| Formula | Symmetry | Case | experimental value | Method | Remark | Result |
|---|---|---|---|---|---|---|
| Ag2CuGaF6 | C2/m | - | - | GGA-PBEsol | without LO-TO splitting | top zone-centre optical mode 581 cm⁻¹ |
| orthorhombic Au2AgAl | #65 | - | - | GGA-PBEsol | - | B0 143 GPa |
| Ge5SSe2Te2 | R3m | - | - | GGA-PBEsol | doubtful: the gap is so narrow that the bands may be crossed or inverted | calculated minimum direct energy gap 0.034 eV |
| hexagonal MgMoN2 | #194 | - | - | GGA-PBEsol | - | polycrystalline shear modulus in the Voigt-Reuss-Hill approximation 198.4 GPa; modulus of elasticity (Hill average) 475.6 GPa; C11 566.7 GPa; C12 166.9 GPa; C13 93.63 GPa |
| BaSrGa | F-43m | - | - | HSE | - | calculated energy band gap 0.00 eV |
| monoclinic LaGaSe2 | #4 | - | - | HSE | - | calculated minimum direct energy gap 1.261 eV |
| zinc-blende BeSe | F-43m | +0.5% biaxial strain in the (001) plane | - | HSE06+BSE | - | refractive index at 589 nm including excitonic effects 2.636 |
| tetragonal Mg2Cd3Te5 | #119 | +2.4% uniaxial strain along [100] | - | r²SCAN | - | frequency of the lowest Γ-point optical mode (negative values denote imaginary frequencies) 30.83 cm⁻¹; average ε∞ 6.337; zero-frequency electronic refractive index (directional average) 2.517 |
| monoclinic LuScIn4S8 | #12 | - | - | GGA-PBEsol | - | cell volume per atom 23.4 Å³ per atom |
| trigonal BaSrPd2Zn2 | #164 | - | - | WC | - | cell volume per atom 24.3 Å³ per atom |
| orthorhombic MnCoPtNi | #47 | -1.5% biaxial strain in the (001) plane | - | HSE | - | N(E) within ~0.2 eV of EF 0.254 states/eV per atom; spin polarisation in the vicinity of the Fermi level -38.62 %; largest local spin magnetic moment μ_spin 4.207 μ_B; E_strained − E_unstrained 3.140 meV/atom; mean in-plane stress σ∥ (positive = tensile) -2.292 GPa |
| cubic LaNi4Ag | #216 | - | - | PET-OMat-S (machine-learned potential) | - | frequency of the lowest Γ-point optical mode (negative values denote imaginary frequencies) 98.95 cm⁻¹ |
| tetragonal MgCdTe2 | #115 | at 0.5 GPa | - | GLLB-SC | - | calculated minimum direct energy gap 2.663 eV |
| orthorhombic AlInSbBi | #25 | -2.4% biaxial strain in the (010) plane | - | GGA-PBEsol | without LO-TO splitting | top zone-centre optical mode 301 cm⁻¹ |
| trigonal Bi3Sb2Se | #164 | on the lattice of Bi3Sb2Te | - | LDA | - | N(E) within ~0.2 eV of EF 0.616 states/eV per atom |
| β-Bi2Ti4O11 | - | - | Bi2Ti4O11 (monoclinic, C2/c): optical gap 3.24 eV (powder, UV-Vis diffuse reflectance) | r²SCAN+SOC | - | calculated energy band gap 2.54 eV |
| orthorhombic RbKPdBr4 | #47 | at 1.5 GPa | - | r²SCAN | without LO-TO splitting | top zone-centre optical mode 251 cm⁻¹ |
| cubic TiGe | #198 | - | - | r²SCAN | - | cell volume per atom 16.3 Å³ per atom |
| tetragonal MoIr4Al3 | #123 | - | - | LDA | - | cell volume per atom 13.8 Å³ per atom |
| BaCa2Bi2 | P-3m1 | - | - | r²SCAN | - | electron band mass 0.52 m_0 |
| Rb2NbSeI2Br3 | Fmm2 | - | - | HSE | doubtful | direction-averaged hole mass mh (harmonic mean) 1.210 m_0 |
| monoclinic Fe6Co4MnNi | #12 | - | - | PET-OMat-S (machine-learned potential) | without LO-TO splitting | top zone-centre optical mode 298 cm⁻¹ |
| graphite (C) | #194 | started as P63/mmc | volume 8.82 Å³/atom (diffraction) | GFN1-xTB (tight binding) | - | cell volume per atom 8.6 Å³ per atom |
| hexagonal NiNbP2 | #194 | - | NiNbP2 (Pnma): volume 13.78 Å³/atom (diffraction) | r²SCAN | - | cell volume per atom 14.0 Å³ per atom |